* LiMnAs (P4/nmm), +1% biaxial strain in the (001) plane: GGA-PBEsol lattice parameter a 4.112 angstrom, c-axis lattice parameter 6.027 angstrom, ρ 4.457 g cm⁻³, mean nearest-neighbour (NN) spacing 2.527 angstrom, shortest Mn nearest-neighbour distance 2.480 angstrom, distance from manganese to the furthest atom in its first coordination sphere 2.480 angstrom; vs measured: unstrained LiMnAs (LiMnP type, P4/nmm): density = 4.02 g/cm³ (measured density); unstrained LiMnAs (tetragonal, P4/nmm): a = 4.255, c = 6.164 Å (293 K, powder XRD)
* CuCo (P6̄m2): PET-OMat-S (machine-learned potential) heat of formation 0.2 eV atom⁻¹
* fcc Pd: GGA-PBE DOS near EF (about ±0.2 eV) 2.119 states/eV per atom, ⟨vF⟩ 2.940 10⁵ m/s
* zinc-blende InP (F4̄3m), applied [110]–[001] shear of +1.2%: GFN1-xTB (tight binding) strain energy 0.400 meV atom⁻¹, τ 0.404 GPa
* MoW₂Si₆ (C222), +1.5% isotropic strain within the (001) plane: GGA-PBEsol distance from silicon to the furthest atom in its first coordination sphere 2.713 angstrom, out-of-plane strain normal to (001) -0.932 %
* R-phase FeBiO₃, uniaxial strain ∥ [0001]: -2%: MACE-MPA-0 (machine-learned potential) strain energy 1.960 meV atom⁻¹, uniaxial tensile stress (negative in compression) -2.469 GPa
* Ga2NAs (R3m), -0.75% uniaxial strain along [1-100]: GGA-PBE average Poisson strain 0.201 %
* Cd3Hg3S3TeSe2 (P31m): GGA-PBEsol V/N 28 Å3/atom